Computed values

YCu3Zn2 (space group P6/mmm) / r2SCAN / average volume per atom 15.3 Å3/atom
trigonal CdCl6KPu (space group No. 163) / r²SCAN+rVV10 / average volume per atom 30.3 Å3/atom
tetragonal LaOF (space group P4/nmm) / r2SCAN / average volume per atom 16.1 Å3/atom; vs measured: volume = 16.32 Å³/atom (diffraction)
monoclinic RbSe4TeTl (space group No. 8) / r²SCAN+rVV10 / average volume per atom 30.4 Å3/atom